Calculated properties

DFT (PBEsol) predicts that Hg2ZnSSe2 (space group No. 156) has an atomic volume of 20.5 Å^3/atom. HSE06 hybrid DFT predicts that the Ti-Ru-Al compound Ti3Ru2Al (space group No. 123) has an atomic volume of 14.7 Å^3/atom. PET-OMAD-S (machine-learned potential) gives beryllium mercury zinc selenide (BeHgZn2Se4) (space group No. 160) an atomic volume of 22.4 Å^3/atom. HSE06 hybrid DFT gives CdZn7O8 (space group P3m1) (+1% biaxial strain in the (11-20) plane) an atomic volume of 12.7 Å^3/atom. PET-OMat-S (machine-learned potential) gives tantalum antimonide (Ta8Sb) (space group No. 139) an atomic volume of 18.6 Å^3/atom. DFT (PBEsol) gives tin zirconium titanium oxide (SnZrTi2O8) (space group No. 89) an atomic volume of 10.4 Å^3/atom. In experiments on Ba2MnMoO6 (Fm-3m) at ambient pressure, the volume is 13.69 Å³/atom (diffraction). DFT (PBEsol) gives barium manganese molybdenum oxide (Ba2MnMoO6) (space group No. 225) (pressurized to 10 GPa) (remark: doubtful) an atomic volume of 11.6 Å^3/atom. r2SCAN meta-GGA predicts that Ge3Sn6C (space group No. 160) has an atomic volume of 27.5 Å^3/atom. PET-OMAD-S (machine-learned potential) predicts that magnesium zinc oxide (MgZn5O6) (space group No. 21) ((010) in-plane biaxial strain of -0.8%) has an atomic volume of 11.8 Å^3/atom. PBE0 gives lanthanum aluminum selenide (LaAlSe2) (space group No. 8) an atomic volume of 24.7 Å^3/atom. In the lab, C20H12N4S4 (C2/c) shows a volume of 11.37 Å³/atom (293 K, diffraction). PET-OMat-S+D3(BJ) (machine-learned potential) gives C20H12N4S4 (space group No. 15) an atomic volume of 10.9 Å^3/atom. PET-OMat-S (machine-learned potential) gives zirconium titanium germanide (Zr2Ti3Ge4) (space group No. 14) an atomic volume of 17.2 Å^3/atom.